First-principles data

Pd4NiAgSn2 (Pmmm, no. 47) by HSE → calculated energy gap 0.00 eV
WIr4 (I4/m, no. 87), fixed WPt4 cell by vdW-DF-C09 → calculated energy gap 0.00 eV
Ga5InP4Sb2 (Pmm2) by PBE0 → calculated energy gap 1.62 eV
ordered In0.25Al0.75P (Amm2, no. 38), fixed GaAl3P4 cell by evGW@r²SCAN → calculated energy gap 2.16 eV
La2PtBi2 (P63/mmc) by LAK → calculated energy gap 0.00 eV
ZrSe2O6 (P-3m1, no. 164), under biaxial strain of +3% in the (0001) plane by DSH → calculated energy gap 6.47 eV
chalcopyrite CuBSe2, 12 GPa by DD-RSH-CAM → calculated energy gap 2.28 eV
BaAsP2 (P-1, no. 2) by DFT-LDA → calculated energy gap 0.38 eV
Ba2Ru3O8 (C2/m, no. 12), under biaxial strain of -2.4% in the (001) plane by DFT-LDA → calculated energy gap 0.00 eV
La2CuN3 (Immm, no. 71), +2.4% biaxial strain parallel to (100), zero out-of-plane strain by r²SCAN → calculated energy gap 0.00 eV
AgNCO (R3m) by HSE → calculated energy gap 3.18 eV
MnPt2Li (Fm-3m) by MS-B86bl (remark: not the ground state) → calculated energy gap 0.00 eV
MgAl (C2/m, no. 12), fixed MgGa cell by r²SCAN → calculated energy gap 0.00 eV [experimental value: unstrained MgAl (phase not stated): band gap = 0 eV (metallic, no gap)]
wurtzite-derived Zn2PN3 by GGA-PBEsol → calculated energy gap 2.69 eV [experimental value: band gap = 4.2 eV (powder, N K-edge X-ray emission and absorption spectroscopy)]
CrCo2Sn (Fm-3m, no. 225), fixed CrRh2Sn cell by HSE → calculated energy gap 0.00 eV
Mg2CdZnTe4 (I-42m), -2% biaxial strain in the (001) plane by M08-SO → calculated energy gap 3.67 eV
Ti5ZnTl2 (I4/mmm, no. 139) by MN12-L → calculated energy gap 0.00 eV
ordered SnS1.5Te0.5 (P3m1, no. 156), uniaxial strain ∥ [1-100]: -1.5% by rev-vdW-DF2 → calculated energy gap 0.00 eV
AgPSe (Pnma, no. 62), under biaxial strain of -1.6% in the (001) plane by DFT-LDA → calculated energy gap 0.00 eV
Fe5RuPd4 (Cmmm, no. 65), -3% biaxial strain parallel to (100), zero out-of-plane strain by GGA-PBEsol → calculated energy gap 0.00 eV
Yb2O2Se (P-3m1, no. 164), 3 GPa by r²SCAN (remark: doubtful: two programs disagree under PBEsol; 4f levels left out) → calculated energy gap 2.59 eV
Cu5Zn4In (P4/mmm), +1.6% uniaxial strain along [110] by HSE → calculated energy gap 0.00 eV
CuBiW2O8 (P1), at 5 GPa by sX-LDA → calculated energy gap 2.13 eV [experimental value: CuBiW2O8 (P1) at ambient pressure: band gap = 1.97 eV (powder, band-edge photoluminescence)]
WTi2S2Se4 (P3m1, no. 156), fixed WMo2S2Se4 cell by MS1 (remark: doubtful: the gap is so narrow that the bands may be crossed or inverted) → calculated energy gap 0.06 eV
CuGaCl4 (I-4, no. 82) by WC → calculated energy gap 2.15 eV
CuAlTe2 (I-42d), -1.5% biaxial strain in the (001) plane by r²SCAN → calculated energy gap 1.73 eV [experimental value: unstrained CuAlTe2 (chalcopyrite, I-42d): band gap = 2.06 eV (300 K)]
KLaSn2O6 (I-42m, no. 121), under biaxial strain of -1% in the (001) plane by GGA-PBEsol → calculated energy gap 1.83 eV
C10H6O6 (C2/c, no. 15), 1.5 GPa by HSE06+D3(BJ) → calculated energy gap 3.13 eV
WCrPt6 (Pmm2) by HSE → calculated energy gap 0.00 eV
C30H18 (C2/c), at 6 GPa by HSE06+D3 → calculated energy gap 1.39 eV
Lu2SSe2 (Immm, no. 71), uniaxial strain ∥ [001]: +1% by mTASK → calculated energy gap 2.35 eV
LiLuNiSn (F-43m, no. 216) by HSE → calculated energy gap 0.52 eV